Calculated properties

At the MEAM (force field) level, hcp Ni (P63/mmc) (+1.6% uniaxial strain along [1-100]) (remark: without LO-TO splitting) shows a highest Γ-point phonon frequency of 308 cm⁻¹.
According to GW (G0W0 from PBE), YScInN3 (P3m1) has a calculated band gap E_g of 1.99 eV.
At the GGA-PBE level, In3AlP4 (P-43m, #215) shows an average volume per atom of 25.0 Å³/atom.
According to GW (G0W0 from PBE), B1 sodium bromide has a calculated E_g (direct) of 6.852 eV. As measured, it has a band gap of 7.1 eV.
According to GGA-PBE, In4AlP4Sb (Cm) has a lattice parameter a of 22.06 Å, a b-axis length of 4.229 Å, a lattice parameter c of 5.991 Å, a crystal density of 4.511 g cm⁻³, a mean distance to the closest neighbouring atom of 2.536 Å and an angle between the a and c axes of the conventional cell of 105.4 deg.
According to GFN1-xTB (tight binding), Ga3AlN4 (P3m1) (-2.4% biaxial strain in the (10-10) plane) has an energy relative to the unstrained structure of 9.431 meV atom⁻¹ and an average of the two in-plane principal stresses (tension taken as positive) of -5.026 GPa.
According to MACE-MPA-0+D3(BJ) (machine-learned potential), Hf3ZrO8 (P-43m, #215) has a formation energy of -3.70 eV/atom.
According to r²SCAN, a sheet of indium(II) telluride (InTe) has a calculated E_g (direct) of 1.918 eV.
At the MEAM (force field) level, MoPt2-type VNi2 (biaxial ε_∥ = -1.5%, (010) plane) (remark: doubtful: it relaxed to a cell whose proportions differ from the given one's by over 8%) shows an average volume per atom of 11.8 Å³/atom. Experimentally, unstrained VNi2 (Immm) has a volume of 11.57 Å³/atom (diffraction).
According to HSE06@PBE, tricalcium tungstate (Ca3WO6) (P21/c, #14) (biaxial ε_∥ = -0.8%, (001) plane) has a calculated band gap E_g of 5.01 eV. In the lab, unstrained Ca3WO6 (P21/c) shows a band gap of 3.6 eV (powder, diffuse reflectance).
At the GGA-PBE level, W2HfSnS8 (C2/m) shows a formation energy of -0.85 eV/atom.
At the AM05 level, La2CoAlO6 (P4/mmm) (+2% biaxial strain in the (100) plane) (remark: doubtful: the k-mesh, or the interpolation on it, may be too coarse) shows a magnetization M of 0.06 μ_B/atom.
At the GFN1-xTB (tight binding) level, SnGeSi10 (Cm, #8) (biaxial ε_∥ = +2.4%, (001) plane) shows an average volume per atom of 23.6 Å³/atom.
According to GGA-PBEsol, GaAl5P6 (Cm, #8) (uniaxially strained by -0.8% along [010]) (remark: doubtful) has a CBM effective mass of 0.33 m₀.
According to GGA-PBEsol, AgAu2N (P4/mmm, #123) (biaxial ε_∥ = -1%, (001) plane) (remark: without LO-TO splitting) has a highest Γ-point phonon frequency of 551 cm⁻¹.
At the r²SCAN level, ScGaO3 (P63/mmc) (-1.2% biaxial strain in the (11-20) plane) shows an energy relative to the unstrained structure of 3.014 meV atom⁻¹ and an average of the two in-plane principal stresses (tension taken as positive) of -3.659 GPa.
According to AM05, Zn3CdSn2O8 (Pm) has a CBM effective mass of 0.16 m₀.
According to r2SCAN+D3(BJ), TaNb2ReS8 (P2/m, #10) has an average volume per atom of 19.1 Å³/atom.
At the GGA-PBEsol level, BaPbZr2O6 (Cm, #8) (remark: doubtful: it includes the strain energy of another functional's geometry) shows a ΔE relative to Amm2 of -0.09 meV atom⁻¹.
According to PET-OMAD-S+D3(BJ) (machine-learned potential), TiAsCl (P3m1, #156) has an arithmetic mean of the Voigt and Reuss shear moduli of 20.96 GPa, a VRH-averaged elastic modulus E of 51.38 GPa, a c11 of 51.86 GPa, a c12 of 8.09 GPa, a c13 of 25.49 GPa and a c33 of 73.70 GPa.
According to CHGNet 0.3.0 (machine-learned potential), wurtzite aluminium arsenide (uniaxially strained by -0.75% along [1-100]) (remark: without LO-TO splitting) has a highest Γ-point phonon frequency of 211 cm⁻¹. When unstrained AlAs (zinc blende, F-43m) is measured, the highest zone-centre phonon is 363 cm⁻¹ (Raman).
At the PW91 level, Gd2AuAs4 (P-4m2, #115) shows a density of states within about 0.2 eV of the Fermi energy of 0.443 states/eV per atom, a spin polarization ratio near the Fermi energy of -7.60 % and a largest single-site spin moment (m_max) of 7.027 Bohr magnetons.
According to optB86b-vdW, CsCl-type platinum manganese (remark: not the ground state) has a density of states within about 0.2 eV of the Fermi energy of 0.610 states/eV per atom, an average Fermi velocity of 5.771 10⁵ m/s, a spin polarization ratio near the Fermi energy of -42.49 % and a largest single-site spin moment (m_max) of 3.841 Bohr magnetons. Experimentally, MnPt (P4/mmm) has an ordered moment of 4.3 μB (for Mn, neutron diffraction).
According to PET-MAD-S 1.6 (machine-learned potential), In2GaAlSb4 (P3m1, #156) has an arithmetic mean of the Voigt and Reuss shear moduli of 23.98 GPa, a VRH-averaged elastic modulus E of 61.29 GPa, a c11 of 80.55 GPa, a c12 of 31.48 GPa, a c13 of 23.62 GPa and a c33 of 95.79 GPa.